TiTeI₂ in C2/m was studied in DFT-HSE06, where its calculated minimum direct band gap equals 1.03 eV, its D_calc equals 4.63 g/cc and its energy relative to competing phases equals 91 meV/atom. Within r2SCAN+rVV10, Fr₄HgSb₂ in R3̄m is found to have a calculated minimum direct band gap of 0.98 eV. Within r2SCAN0, CsAl₂F₇ in P2/m is found to have a calculated minimum direct band gap of 10.72 eV, a D_calc of 3.62 g/cc and an energy relative to competing phases of 39 meV/atom. Within DFT-HSE06, KAuBr₄ in P2₁/c is found to have a calculated minimum direct band gap of 2.44 eV. Au₃SeCl in R3m was studied in DFT-HSE06, where its calculated minimum direct band gap equals 2.77 eV. Within DFT-PBE, LaSb in F-43m is found to have a calculated minimum direct band gap of 1.31 eV. LaCrO₃ in Im3̄ was studied in r2SCAN+U, where its calculated minimum direct band gap equals 2.94 eV. When LaCrO3 (orthorhombic, Pnma) is measured, the optical gap is 3.4 eV (optical measurement). TeO₂ in P3₁21 was studied in r2SCANh, where its calculated minimum direct band gap equals 3.73 eV and its D_calc equals 5.65 g/cc. Experimentally, TeO2 (alpha-TeO2 (paratellurite), P41212) has a smallest direct gap of 3.79 eV (powder, diffuse reflectance spectroscopy). Experimentally, TeO2 (tetragonal, P41212) has a density of 5.99 g/cm³ (298 K, X-ray density). Within DFT-HSE06, RbIn2Cl2F5 in I4/mmm is found to have a calculated minimum direct band gap of 3.21 eV. monoclinic Sm₂O₃ was studied in DFT-HSE06 (remark: 4f levels left out), where its calculated minimum direct band gap equals 5.46 eV. Experimentally, Sm2O3 (B-form, C2/m) has an optical gap of 5.04 eV (film, 298 K, UV absorption edge). Be₂NF in I4̄2d was studied in DFT-r2SCAN, where its calculated minimum direct band gap equals 5.74 eV. Within DFT-HSE06, Mg₂SbN₃ in Aem2 is found to have a calculated minimum direct band gap of 2.74 eV. NaMnSbO₃ in P1̄ was studied in r2SCAN+U, where its calculated minimum direct band gap equals 2.98 eV. Within DFT-HSE06, Pb2O(SeO4) in C2/m is found to have a calculated minimum direct band gap of 3.99 eV. layered LiCrO2 in R-3m was studied in r2SCANh, where its calculated minimum direct band gap equals 4.44 eV and its D_calc equals 4.37 g/cc. Na₂CuAuO₄ in P2/c was studied in DFT-HSE06, where its calculated minimum direct band gap equals 2.51 eV. Within r2SCANh, Ag₂TeS₃ in Cc is found to have a calculated minimum direct band gap of 2.27 eV, a calculated band gap in the presence of spin-orbit coupling of 2.23 eV, a D_calc of 5.12 g/cc and an energy relative to competing phases of -31 meV/atom. Sr3SCl4 in P3m1 was studied in DFT-HSE06, where its calculated minimum direct band gap equals 5.30 eV. Li₅OsO₆ in C2/m was studied in DFT-r2SCAN, where its calculated minimum direct band gap equals 0.24 eV. Within DFT-HSE06, BSF in Amm2 is found to have a calculated minimum direct band gap of 3.99 eV. Within DFT-HSE06, Tl₄BrCl₃ in Pmmm is found to have a calculated minimum direct band gap of 2.47 eV. Within DFT-r2SCAN, LiAgS in P4/nmm is found to have a calculated minimum direct band gap of 1.31 eV. Within DFT-PBE, Na₂SnTeO₆ in R3 is found to have a calculated minimum direct band gap of 2.53 eV. CrBO₃ in C2/c was studied in DFT-PBE, where its calculated minimum direct band gap equals 1.70 eV. CsSbTeSe in Pm was studied in DFT-HSE06, where its calculated minimum direct band gap equals 0.85 eV. Within DFT-HSE06, Tb₂MgS₄ in Cmc2₁ (remark: 4f levels left out) is found to have a calculated minimum direct band gap of 2.51 eV. FeSbO4 in Pnc2 was studied in r2SCAN+U, where its calculated minimum direct band gap equals 2.63 eV. Within DFT-HSE06, scheelite-type LuAsO₄ is found to have a calculated minimum direct band gap of 5.87 eV. Li₃CuS₂ in P3m1 was studied in DFT-HSE06, where its calculated minimum direct band gap equals 2.46 eV. Within DFT-PBE, HfNiSn half-Heusler is found to have a calculated minimum direct band gap of 1.13 eV. Within r2SCAN+rVV10, TlCuBr₂ in I4̄2d is found to have a calculated minimum direct band gap of 1.66 eV. TlAc₂CuSe₄ in Cmcm was studied in DFT-HSE06, where its calculated minimum direct band gap equals 2.14 eV.